{"compound": "H–Si–Si–NH2 dimers at +1% strain", "method": "Quantum ESPRESSO (PBE, equivalent core)", "left-atom Si 2p BE shift [eV]": 0.20, "Si(2p) core-electron binding energy shift at the right atom [eV]": 0.66}
{"compound": "beryllium-doped GaAs with a dopant concentration of 10^18.5 cm⁻³, annealed at 550 °C after growth at 550 °C, an anion share of 0.52 and a hydrogen partial pressure of 10^−1 bar", "method": "VASP (PBEsol with hybrid band edges)", "log10 of the free hole concentration p in cm⁻³": 18.50, "log10 of the compensating charge density in e/cm³": 13.36, "dopant supersaturation [eV]": -0.317}
{"compound": "ZnTe with 10^19.1 phosphorus dopant atoms per cubic centimetre, synthesized at 1000 °C with the anion share set to 0.2", "method": "VASP (PBEsol with hybrid band edges)", "remark": "in holes, at the solubility limit", "log10 of the maximum achievable doping in cm⁻³": 19.37}
{"compound": "CsSbO₃", "space_group": "R3̄, rhombohedral", "method": "HSE06+D3", "formation energy [eV/atom]": -1.64}
{"compound": "Au₃In₂Bi", "space_group": "Cmcm, orthorhombic", "method": "r2SCAN+rVV10", "density ρ [g cm⁻³]": 13.04, "cohesive energy [eV/atom]": 3.37, "electronic density of states at the Fermi level N(EF) [per eV per atom]": 0.378}
{"compound": "ThIrP", "space_group": "I41md", "system": "(112) surface", "method": "r2SCAN meta-GGA", "ΔE_ads of undissociated CH₄ at the r²SCAN level [eV]": -0.22, "CH₄ dissociated-state energy with the fragments next to each other (r2SCAN meta-GGA) [eV]": -0.56}
{"compound": "Tb₂Mg₃Ni₃", "space_group": "Cmmm, orthorhombic", "method": "a learned potential", "ΔE from this crystal to the lowest-energy alternative found by structure search (both optimized with a machine-learned interatomic potential) [meV per atom]": -47}
{"compound": "Li₂BaCaH₆", "space_group": "P4/mmm, tetragonal", "method": "r2SCAN meta-GGA", "remark": "without LO-TO splitting", "top zone-centre optical mode [1/cm]": 1389}
{"compound": "palladium on platinum (111) at 400 °C under an applied strain of +1.5%", "method": "VASP (RPBE)", "centre of gravity of the d band [eV]": -1.59, "lowest energy of exchange with the subsurface layer [eV]": -0.04, "E_ads,CO [eV]": -1.54, "ν(M–CO) of atop CO [1/cm]": 451}
{"compound": "RaBaO₂", "space_group": "R3̄m, rhombohedral", "method": "r2SCAN meta-GGA", "density ρ [g cm⁻³]": 7.33, "energy relative to the most stable decomposition products [meV per atom]": 5, "cohesive energy [eV/atom]": 4.93}
{"compound": "KRh₂P₂", "space_group": "I4/mmm, tetragonal", "experiment": "volume = 19.59 Å³/atom (diffraction)", "method": "vdW-DF3-opt2", "mean atomic volume [Å^3/atom]": 19.5}
{"compound": "MgAl2S4", "space_group": "Fd-3m", "experiment": "MgAl2S4 (Pnma): band gap = 4.14 eV (single crystal, 300 K, optical energy gap)", "method": "r2SCAN meta-GGA", "calculated smallest direct gap [eV]": 3.03}
{"compound": "(0 6 1) W₅B₂ surface", "space_group": "Cmmm, orthorhombic", "method": "r2SCAN meta-GGA", "E_surf [J/m^2]": 3.20}
{"compound": "TiV₂Ru₅Ge₂", "space_group": "R3̄m, rhombohedral", "method": "r2SCAN meta-GGA", "magnetic moment [Bohr magnetons per atom]": 0.00}
{"compound": "F–Si–Si–Br dimers at +1.5% strain", "method": "DFT (PBE)", "strain and steric energy [eV per dimer]": 0.16, "ionisation potential [eV]": 5.73}
{"compound": "Li₃YI₆", "space_group": "P31m, trigonal", "method": "r2SCAN+rVV10", "mean atomic volume [Å^3/atom]": 36.2}
{"compound": "(101̄1) LaRh₃B₂ surface", "space_group": "P6/mmm, hexagonal", "method": "RPBE", "RPBE molecular adsorption energy of N₂ [eV]": -0.53}
{"compound": "(0001) LaYReRu₃ surface", "space_group": "P3̄m1, trigonal", "method": "DFT (PBE)", "E_surf [J/m^2]": 1.47}
{"compound": "HgAl₂O(BO₃)₂", "space_group": "R32, rhombohedral", "method": "r2SCAN+rVV10", "m*_DOS,e [mₑ]": 0.78, "smallest principal value of the conduction-band effective mass tensor [mₑ]": 0.66, "heaviest principal electron mass [mₑ]": 1.20, "vertical energy gap from the conduction band edge to the next band up [eV]": 3.66, "DOS effective mass md* for holes [mₑ]": 9.37, "hole effective mass in the lightest direction [mₑ]": 2.30}
{"compound": "LiScBi", "space_group": "P4/nmm", "method": "HSE06 hybrid DFT", "calculated electronic band gap [eV]": 0.00}
{"compound": "0.12% In-doped Cu with 120 nm grains and Σ5(310) GBs", "method": "Our DFT code (PBE) with saddles", "GB self-diffusion activation energy (solute-covered boundary) [eV]": 1.07, "solute concentration within the grains [at%]": 0.025, "ΔE (segregation) [eV]": -0.846, "base-10 logarithm of the lifetime in hours": 4.29}
{"compound": "CaRhGe", "space_group": "P4/nmm, tetragonal", "method": "DFT (PBEsol)", "mean atomic volume [Å^3/atom]": 19.8}
{"compound": "(0001) KBaPt₃Sb₃ surface", "space_group": "P6̄, hexagonal", "method": "r2SCAN+rVV10", "electron work function [eV]": 2.15}
{"compound": "baddeleyite-type NbON", "experiment": "volume = 10.65 Å³/atom (diffraction)", "method": "r2SCAN+rVV10", "mean atomic volume [Å^3/atom]": 10.7}
{"compound": "scheelite-type CsTcO₄", "space_group": "I4₁/a, tetragonal", "system": "Ba_Cs defect", "method": "the study of a defect (r2SCAN, against HSE06's band edges, with one trapped carrier's self-interaction removed)", "defect formation energy at mid-gap under the most favorable growth conditions [eV]": -1.40}
{"compound": "Rh₂BeGe", "space_group": "Fm3̄m, cubic", "method": "r2SCAN meta-GGA", "density ρ [g cm⁻³]": 9.77, "cohesive energy [eV/atom]": 5.23, "electronic density of states at the Fermi level N(EF) [per eV per atom]": 0.279}
{"compound": "Ca₂BiI", "space_group": "R3̄m, rhombohedral", "method": "r2SCAN meta-GGA", "magnetic moment [Bohr magnetons per atom]": 0.00}
{"compound": "CaC2-type BaO₂", "experiment": "volume = 16.52 Å³/atom (diffraction)", "method": "r2SCAN+rVV10", "mean atomic volume [Å^3/atom]": 16.3}
{"compound": "BaPb(OH)4", "space_group": "P2", "method": "r2SCAN+rVV10", "magnetic moment [Bohr magnetons per atom]": 0.00}
{"compound": "Au₂Ge₅Te₆Se₂", "space_group": "P3̄m1, trigonal", "method": "r2SCAN meta-GGA", "magnetic moment [Bohr magnetons per atom]": 0.00}
{"compound": "CsC₆", "space_group": "R3̄m, rhombohedral", "method": "r2SCAN+rVV10", "mean atomic volume [Å^3/atom]": 13.4}
{"compound": "BaZn₂Si₂O₇", "space_group": "Cmcm, orthorhombic", "method": "r2SCAN meta-GGA", "formation energy [eV/atom]": -2.68}